First-principles data

CoNi2Cu in C2/m, +2% biaxial strain in the (001) plane, other dimensions held | PET-OMat-S (machine-learned potential) | strain-induced change in total energy 11.15 meV atom⁻¹ | average in-plane stress (σ_xx + σ_yy)/2 (tensile > 0) 7.778 GPa
GeSe, 2D sheet, +1% biaxial strain in its plane | DFT (LDA) (remark: without LO-TO splitting) | top zone-centre optical mode 242 cm-1
In2GaAlSe6 in P-6m2 | PBEsol+D3(BJ)-ATM | frequency of the lowest Γ-point optical mode (negative values denote imaginary frequencies) -119.7 cm-1
Cr5Te8 in C2/m | DFT-PBEsol | near-Fermi-level density of states (DOS, window half-width ≈ 0.4 eV) 0.410 states/eV per atom | spin polarisation of the electronic states near the Fermi level 16.71 % | largest local magnetic moment (spin contribution) 2.771 μ_B
rock salt SiC | DFT-PBE | K_0 234 GPa [experimental value: SiC (β (3C), F-43m): bulk modulus = 225 GPa (298 K, from elastic constants)]
RbTiSSe in Pmm2 | SevenNet-0 (machine-learned potential) | frequency of the lowest Γ-point optical mode (negative values denote imaginary frequencies) 55.32 cm-1
Sc2GaN3 in P-3m1 | DFT-PBE | isotropic shear modulus μ (Hill approximation) 103.7 GPa | VRH Young's modulus 265.3 GPa | elastic constant C11 392.3 GPa | elastic constant C12 123.1 GPa | elastic constant C13 89.52 GPa
NiCu2Sn in P-6m2 | DFT-PBEsol | volume 15.5 Å³ per atom [experimental value: NiCu2Sn (Fm-3m): volume = 13.26 Å³/atom (diffraction)]
SrPbHf2O6 in Fm-3m | SevenNet-l3i5 (machine-learned potential) | K_0 164 GPa
Cs2O in R-3m, +1.5% uniaxial strain along [1-100] | HSE06@PBE | calculated minimum direct band gap 2.316 eV [experimental value: unstrained Cs2O (R-3m): smallest direct gap = 2.2 eV (powder, 4.2 K, optical absorption)]
Mo6CaS8 in R-3 | revTPSS (remark: doubtful) | near-Fermi-level density of states (DOS, window half-width ≈ 0.4 eV) 0.449 states/eV per atom
SrPd2AsSb in I4mm | DFT-r2SCAN | heat of formation -0.82 eV/atom
TiNbC2 in P4/mmm | DFT-PBEsol (remark: doubtful: it includes the strain energy of another functional's geometry) | heat of formation -0.80 eV/atom
VSSe in P3m1, +2% biaxial strain in the (0001) plane | DFT (LDA) | near-Fermi-level density of states (DOS, window half-width ≈ 0.4 eV) 0.654 states/eV per atom | spin polarisation of the electronic states near the Fermi level -10.89 % | largest local magnetic moment (spin contribution) 0.618 μ_B
cubic BaPbO3 in Pm-3m | DFT-PBEsol (remark: doubtful) | near-Fermi-level density of states (DOS, window half-width ≈ 0.2 eV) 0.131 states/eV per atom
Pd2NCl in P-4m2 | DFT (LDA) | isotropic shear modulus μ (Hill approximation) 18.64 GPa | VRH Young's modulus 53.48 GPa | elastic constant C11 201.4 GPa | elastic constant C12 62.12 GPa | elastic constant C13 114.9 GPa | elastic constant C33 282.0 GPa
ScBi2FeO6 in R3 | SevenNet-l3i5 (machine-learned potential) | isotropic shear modulus μ (Hill approximation) 45.70 GPa | VRH Young's modulus 119.5 GPa | elastic constant C11 200.8 GPa | elastic constant C12 109.1 GPa | elastic constant C13 56.32 GPa | elastic constant C33 131.3 GPa
Sr3Hf3In2C2 in P-4m2 | DFT-r2SCAN | cell length a 4.828 angstrom | length of lattice vector c 9.958 angstrom | calculated density 7.527 g/cm^3 | avg. NN distance r_NN 2.566 angstrom
B2 RuAl in Pm-3m, -1.2% uniaxial strain along [001] | LDA+SOC | near-Fermi-level density of states (DOS, window half-width ≈ 0.2 eV) 0.788 states/eV per atom | mean magnitude of the group velocity on the Fermi surface 5.484 10⁵ m/s
TiPd3Al2 in P-3m1 | DFT-PBE | near-Fermi-level density of states (DOS, window half-width ≈ 0.2 eV) 0.376 states/eV per atom
SnTiO3 in Amm2, at 5 GPa | DFT-PBE | volume 12.4 Å³ per atom
Co9PtNi2 in P4/mmm | DFT-PBEsol | calculated density 10.77 g/cm^3 | avg. NN distance r_NN 2.449 angstrom | cell length a 3.521 angstrom | length of lattice vector c 10.48 angstrom | d_avg (Co site to first-shell neighbours) 2.541 angstrom
VIrSi2 in Pmc21, on the lattice of TiIrSi2 | DFT-PBEsol | near-Fermi-level density of states (DOS, window half-width ≈ 0.2 eV) 0.601 states/eV per atom
AlBN2 in Amm2, at 1 GPa | rev-vdW-DF2 | calculated electronic band gap 2.40 eV